{"formula": "HgMgS2", "sg": "P-4m2, No. 115", "case": "at 1 GPa", "xc": "DFT-PBEsol", "length of lattice vector a [Å]": 4.096, "lattice parameter c [Å]": 5.607, "ρ_calc [g/cm3]": 5.101, "mean NN distance [Å]": 2.458, "shortest Mg–neighbor distance in the first coordination shell [Å]": 2.433, "largest Mg–ligand distance in the first coordination shell [Å]": 2.433}
{"formula": "Sc5SbAs4", "sg": "Immm", "xc": "DFT (r2SCAN)", "length of lattice vector a [Å]": 3.913, "b [Å]": 5.577, "lattice parameter c [Å]": 19.70, "ρ_calc [g/cm3]": 4.993, "mean NN distance [Å]": 2.739}
{"formula": "Si3C", "sg": "P3m1", "case": "at 5 GPa", "xc": "DFT (r2SCAN)", "length of lattice vector a [Å]": 3.346, "lattice parameter c [Å]": 5.833, "ρ_calc [g/cm3]": 2.827, "mean NN distance [Å]": 2.004, "shortest Si–neighbor distance in the first coordination shell [Å]": 1.900, "largest Si–ligand distance in the first coordination shell [Å]": 2.321}
{"formula": "SnZnCu2S3Se", "sg": "P1, No. 1", "case": "+1% uniaxial strain along [010]", "xc": "DFT (r2SCAN)", "length of lattice vector a [Å]": 5.459, "b [Å]": 5.540, "lattice parameter c [Å]": 6.700, "ρ_calc [g/cm3]": 4.890, "mean NN distance [Å]": 2.337, "shortest Sn–neighbor distance in the first coordination shell [Å]": 2.448}
{"formula": "cadmium fluoride (CdF2)", "sg": "P42/mnm, No. 136", "xc": "DFT (r2SCAN)", "length of lattice vector a [Å]": 5.103, "lattice parameter c [Å]": 3.516, "ρ_calc [g/cm3]": 5.456, "mean NN distance [Å]": 2.214, "average nearest-neighbor distance around Cd (CN = 6) [Å]": 2.234, "experiment": "CdF2 (fluorite, Fm-3m): density 6.34 g/cm³ (single crystal, 297.65 K)"}
{"formula": "In2Rh", "sg": "Cmc21, No. 36", "case": "+1.5% uniaxial strain along [001]", "xc": "DFT (r2SCAN)", "length of lattice vector a [Å]": 3.033, "b [Å]": 12.98, "lattice parameter c [Å]": 6.759, "ρ_calc [g/cm3]": 8.304, "mean NN distance [Å]": 2.675, "shortest In–neighbor distance in the first coordination shell [Å]": 2.661}
{"formula": "Zr2Hf4Mg3", "sg": "P-1, No. 2", "case": "at 3 GPa", "xc": "DFT (r2SCAN)", "length of lattice vector a [Å]": 5.492, "b [Å]": 5.493, "lattice parameter c [Å]": 7.813, "ρ_calc [g/cm3]": 8.106, "mean NN distance [Å]": 3.062, "shortest Mg–neighbor distance in the first coordination shell [Å]": 3.159}
{"formula": "Cr3Sr2As2O2", "sg": "I-4m2, No. 119", "case": "at 4 GPa", "xc": "DFT (r2SCAN)", "length of lattice vector a [Å]": 4.020, "lattice parameter c [Å]": 17.94, "ρ_calc [g/cm3]": 5.876, "mean NN distance [Å]": 2.361, "shortest Cr–neighbor distance in the first coordination shell [Å]": 2.010, "largest Cr–ligand distance in the first coordination shell [Å]": 2.519}
{"formula": "gallium nitride (GaN)", "sg": "R3m, No. 160", "case": "at 2.5 GPa", "xc": "DFT (r2SCAN)", "length of lattice vector a [Å]": 3.168, "lattice parameter c [Å]": 38.76, "ρ_calc [g/cm3]": 6.189, "mean NN distance [Å]": 1.939, "shortest Ga–neighbor distance in the first coordination shell [Å]": 1.938, "largest Ga–ligand distance in the first coordination shell [Å]": 1.942, "experiment": "GaN (zincblende, wurtzite) at ambient pressure: density 6.1 g/cm³ (300 K)"}
{"formula": "Mo2CrMn3", "sg": "R-3m", "case": "+1% biaxial strain in the (0001) plane", "xc": "DFT (r2SCAN)", "length of lattice vector a [Å]": 4.785, "lattice parameter c [Å]": 11.29, "ρ_calc [g/cm3]": 9.089, "mean NN distance [Å]": 2.458, "shortest Cr–neighbor distance in the first coordination shell [Å]": 2.335, "largest Cr–ligand distance in the first coordination shell [Å]": 2.335}
{"formula": "ZnHg2CdS4", "sg": "Cm, No. 8", "xc": "hybrid DFT (HSE06)", "length of lattice vector a [Å]": 13.59, "b [Å]": 4.080, "lattice parameter c [Å]": 7.089, "ρ_calc [g/cm3]": 6.063, "mean NN distance [Å]": 2.453, "interaxial angle β in the conventional cell [°]": 99.80}
{"formula": "Sb2S2Te", "sg": "R-3m, No. 166", "case": "-0.75% biaxial strain in the (0001) plane", "xc": "r2SCAN+D3(BJ)", "length of lattice vector a [Å]": 3.989, "lattice parameter c [Å]": 28.92, "ρ_calc [g/cm3]": 5.440, "mean NN distance [Å]": 2.766, "shortest Sb–neighbor distance in the first coordination shell [Å]": 2.677, "largest Sb–ligand distance in the first coordination shell [Å]": 2.677}
{"formula": "ZnBeSe2", "sg": "P3m1, No. 156", "case": "-4.5% uniaxial strain along [0001]", "xc": "DFT (r2SCAN)", "length of lattice vector a [Å]": 3.861, "lattice parameter c [Å]": 6.039, "ρ_calc [g/cm3]": 4.948, "mean NN distance [Å]": 2.266, "shortest Se–neighbor distance in the first coordination shell [Å]": 2.182, "largest Se–ligand distance in the first coordination shell [Å]": 2.387}
{"formula": "CuCo2Ti3", "sg": "P-3m1, No. 164", "xc": "DFT (r2SCAN)", "length of lattice vector a [Å]": 4.260, "lattice parameter c [Å]": 5.238, "ρ_calc [g/cm3]": 6.555, "mean NN distance [Å]": 2.602}
{"formula": "wurtzite beryllium telluride", "case": "+1.2% biaxial strain in the (0001) plane", "xc": "DFT (r2SCAN)", "length of lattice vector a [Å]": 4.037, "lattice parameter c [Å]": 6.566, "ρ_calc [g/cm3]": 4.896, "mean NN distance [Å]": 2.463, "shortest Be–neighbor distance in the first coordination shell [Å]": 2.463, "largest Be–ligand distance in the first coordination shell [Å]": 2.471, "experiment": "unstrained BeTe (zincblende, F-43m): density 5.09 g/cm³ (calculated density)"}
{"formula": "antiperovskite InSc3N", "xc": "DFT (r2SCAN)", "length of lattice vector a [Å]": 4.455, "ρ_calc [g/cm3]": 4.954, "mean NN distance [Å]": 2.412, "shortest Sc–neighbor distance in the first coordination shell [Å]": 2.227, "largest Sc–ligand distance in the first coordination shell [Å]": 2.227, "experiment": "a = 4.45 Å (powder)"}
{"formula": "Hf2N2S", "sg": "Immm, No. 71", "case": "-2.4% uniaxial strain along [010]", "xc": "DFT-PBEsol", "length of lattice vector a [Å]": 3.514, "b [Å]": 4.024, "lattice parameter c [Å]": 11.47, "ρ_calc [g/cm3]": 8.539, "mean NN distance [Å]": 2.207, "shortest Hf–neighbor distance in the first coordination shell [Å]": 2.098}
{"formula": "15R-ZnS", "sg": "R3m", "xc": "DFT (r2SCAN)", "length of lattice vector a [Å]": 3.807, "lattice parameter c [Å]": 46.81, "ρ_calc [g/cm3]": 4.131, "mean NN distance [Å]": 2.333, "experiment": "a = 3.82, c = 46.8 Å (15R, hexagonal axes); ZnS (phase not stated): density 4.079 g/cm³ (300 K)"}
{"formula": "Ba4AsSe2Cl", "sg": "P2/m, No. 10", "xc": "hybrid DFT (HSE06)", "length of lattice vector a [Å]": 8.083, "b [Å]": 4.715, "lattice parameter c [Å]": 8.106, "ρ_calc [g/cm3]": 4.644, "mean NN distance [Å]": 3.271, "interaxial angle β in the conventional cell [°]": 108.9}
{"formula": "Al5Sb2As3", "sg": "Cm, No. 8", "xc": "DFT (r2SCAN)", "length of lattice vector a [Å]": 13.79, "b [Å]": 4.157, "lattice parameter c [Å]": 10.17, "ρ_calc [g/cm3]": 3.952, "mean NN distance [Å]": 2.501, "interaxial angle β in the conventional cell [°]": 119.6}
{"formula": "TaVGe4", "sg": "C2/m, No. 12", "xc": "DFT (r2SCAN)", "length of lattice vector a [Å]": 8.974, "b [Å]": 3.320, "lattice parameter c [Å]": 6.645, "ρ_calc [g/cm3]": 9.432, "mean NN distance [Å]": 2.683, "interaxial angle β in the conventional cell [°]": 111.7}
{"formula": "Ti3Sr4O10", "sg": "I4/mmm, No. 139", "case": "-1% biaxial strain in the (001) plane", "xc": "DFT (r2SCAN)", "length of lattice vector a [Å]": 3.866, "lattice parameter c [Å]": 28.33, "ρ_calc [g/cm3]": 5.130, "mean NN distance [Å]": 2.100, "shortest Ti–neighbor distance in the first coordination shell [Å]": 1.933, "largest Ti–ligand distance in the first coordination shell [Å]": 2.000, "experiment": "unstrained Ti3Sr4O10 (Ruddlesden-Popper n=3, I4/mmm): a = 3.9 Å"}
{"formula": "WYN3", "sg": "R3c, No. 161", "case": "-1% uniaxial strain along [11-20]", "xc": "DFT (r2SCAN)", "length of lattice vector a [Å]": 5.560, "lattice parameter c [Å]": 13.81, "ρ_calc [g/cm3]": 8.562, "mean NN distance [Å]": 1.961, "shortest W–neighbor distance in the first coordination shell [Å]": 1.848, "largest W–ligand distance in the first coordination shell [Å]": 1.891}
{"formula": "InNiSc2", "sg": "P4/mmm, No. 123", "xc": "DFT (r2SCAN)", "length of lattice vector a [Å]": 3.233, "lattice parameter c [Å]": 7.250, "ρ_calc [g/cm3]": 5.773, "mean NN distance [Å]": 2.834}
{"formula": "Mg2AsP7", "sg": "P1", "case": "-2% biaxial strain in the (001) plane", "xc": "hybrid DFT (HSE06)", "length of lattice vector a [Å]": 5.033, "b [Å]": 5.097, "lattice parameter c [Å]": 7.684, "ρ_calc [g/cm3]": 2.896, "mean NN distance [Å]": 2.268, "shortest As–neighbor distance in the first coordination shell [Å]": 2.282}
{"formula": "MoV2O8", "sg": "Cmm2, No. 35", "xc": "DFT (r2SCAN)", "length of lattice vector a [Å]": 3.641, "b [Å]": 19.15, "lattice parameter c [Å]": 4.145, "ρ_calc [g/cm3]": 3.745, "mean NN distance [Å]": 1.719, "shortest Mo–neighbor distance in the first coordination shell [Å]": 1.691, "experiment": "a = 3.62, b = 19.4, c = 4.13 Å (diffraction, on the paper's own axes)"}
{"formula": "AlScSi", "sg": "P-62m, No. 189", "xc": "DFT (r2SCAN)", "length of lattice vector a [Å]": 6.779, "lattice parameter c [Å]": 3.858, "ρ_calc [g/cm3]": 3.245, "mean NN distance [Å]": 2.586}
{"formula": "In4SbPBi2", "sg": "I-4, No. 82", "xc": "DFT (r2SCAN)", "length of lattice vector a [Å]": 6.498, "lattice parameter c [Å]": 12.91, "ρ_calc [g/cm3]": 6.277, "mean NN distance [Å]": 2.704, "shortest Sb–neighbor distance in the first coordination shell [Å]": 2.831, "largest Sb–ligand distance in the first coordination shell [Å]": 2.831}
{"formula": "GaAl2B2N5", "sg": "Imm2", "xc": "hybrid DFT (HSE06)", "length of lattice vector a [Å]": 2.865, "b [Å]": 14.24, "lattice parameter c [Å]": 4.199, "ρ_calc [g/cm3]": 4.176, "mean NN distance [Å]": 1.687}
{"formula": "SnGeSTe", "sg": "R3m", "xc": "DFT-PBEsol", "length of lattice vector a [Å]": 4.109, "lattice parameter c [Å]": 20.51, "ρ_calc [g/cm3]": 5.832, "mean NN distance [Å]": 2.787, "shortest S–neighbor distance in the first coordination shell [Å]": 2.743, "largest S–ligand distance in the first coordination shell [Å]": 2.908}
{"formula": "TeSe2", "sg": "C2, No. 5", "case": "-1.5% biaxial strain in the (010) plane", "xc": "r2SCAN+D3(BJ)", "remark": "doubtful: two programs disagree under rev-vdW-DF2", "length of lattice vector a [Å]": 7.522, "b [Å]": 4.331, "lattice parameter c [Å]": 5.251, "mean NN distance [Å]": 2.483, "shortest Se–neighbor distance in the first coordination shell [Å]": 2.427, "largest Se–ligand distance in the first coordination shell [Å]": 2.594}
{"formula": "ScK2CsP2O8", "sg": "P-3m1, No. 164", "case": "-1.2% uniaxial strain along [11-20]", "xc": "DFT (r2SCAN)", "length of lattice vector a [Å]": 5.499, "lattice parameter c [Å]": 7.915, "ρ_calc [g/cm3]": 3.599, "mean NN distance [Å]": 1.862, "shortest Sc–neighbor distance in the first coordination shell [Å]": 2.087, "largest Sc–ligand distance in the first coordination shell [Å]": 2.102, "experiment": "unstrained ScK2CsP2O8 (glaserite type, P-3m1): a = 5.484, c = 7.916 Å"}